First-principles data

MnAu2 [I4/mmm] was studied in SevenNet-l3i5 (machine-learned potential), where its mean atomic volume equals 17 Å³ per atom.
Within GGA-PBE, ordered Sc0.5Ga0.5N [P4/mmm] is found to have a mean atomic volume of 11 Å³ per atom.
Within MACE-MPA-0+D3(BJ) (machine-learned potential), ScInGaN3 (scandium indium gallium nitride) [P21/m] is found to have a mean atomic volume of 11 Å³ per atom.
Within SevenNet-0 (machine-learned potential), wurtzite InSb [P63mc] is found to have a mean atomic volume of 37 Å³ per atom. Experimentally, InSb (F-43m) has a volume of 33.85 Å³/atom (diffraction).
Within SevenNet-0 (machine-learned potential), Mg2CdZn3O6 (magnesium cadmium zinc oxide) [P31m] is found to have a mean atomic volume of 13 Å³ per atom.
Within PET-OMat-S (machine-learned potential), marcasite-type ruthenium diarsenide is found to have a mean atomic volume of 17 Å³ per atom. Experiment gives it a volume of 16.61 Å³/atom (diffraction).
GaAlNAs [P3m1] was studied in GGA-PBEsol, where its mean atomic volume equals 16 Å³ per atom.
ordered Sc0.25In0.25Al0.5N [Pm] was studied in GGA-PBE, where its mean atomic volume equals 13 Å³ per atom.
ordered Sn0.25Ge0.5Si0.25O2 [P-1] was studied in r²SCAN, where its mean atomic volume equals 10 Å³ per atom.
Within PET-OMat-S (machine-learned potential), Sr4Au4AsPBi2 [Imm2] is found to have a mean atomic volume of 28 Å³ per atom.
AlB2-type yttrium diboride was studied in rev-vdW-DF2, where its mean atomic volume equals 12 Å³ per atom. In the lab, it shows a volume of 12.12 Å³/atom (diffraction).
Within SevenNet-0 (machine-learned potential), Ti3CrN4 [C2/m] is found to have a mean atomic volume of 9 Å³ per atom.
Within MACE-MPA-0 (machine-learned potential), ordered Hf0.125Zr0.125Ti0.75Si [Cmmm] is found to have a mean atomic volume of 15 Å³ per atom.
Within GGA-PBE, B19 MoIr [Pmma] is found to have a mean atomic volume of 15 Å³ per atom. Experiment gives it a volume of 14.64 Å³/atom (diffraction).
Within PET-OMat-S (machine-learned potential), ordered W0.5Mo0.5 [Cmmm] is found to have a mean atomic volume of 16 Å³ per atom.
Within PBE+D4, Li3PSe3S [Cm] is found to have a mean atomic volume of 21 Å³ per atom.
ordered Sb2S1.5Te1.5 [Cm] was studied in MACE-MPA-0+D3(BJ) (machine-learned potential), where its mean atomic volume equals 28 Å³ per atom.
ordered YbSe0.75S0.25 [Pm-3m] was studied in r²SCAN, where its mean atomic volume equals 24 Å³ per atom.
Within PET-MAD-S 1.6+D3(BJ) (machine-learned potential), W3MoO8 [Imm2] is found to have a mean atomic volume of 12 Å³ per atom.
Within GGA-PBE, ε-iron monosilicide [P213] is found to have a mean atomic volume of 11 Å³ per atom.
ZrSn2GeO8 [Pm] was studied in SevenNet-l3i5 (machine-learned potential), where its mean atomic volume equals 12 Å³ per atom.
Within GGA-PBEsol, Cd3Mg2ZnS4Se2 [P3m1] is found to have a mean atomic volume of 24 Å³ per atom.
Within GGA-PBE, Hf2ZrC3 [P-3m1] is found to have a mean atomic volume of 13 Å³ per atom.
Within GGA-PBEsol, omega-phase hafnium metal (remark: doubtful) is found to have a mean atomic volume of 21 Å³ per atom. When Hf (P63/mmc) is measured, the volume is 22.35 Å³/atom (diffraction).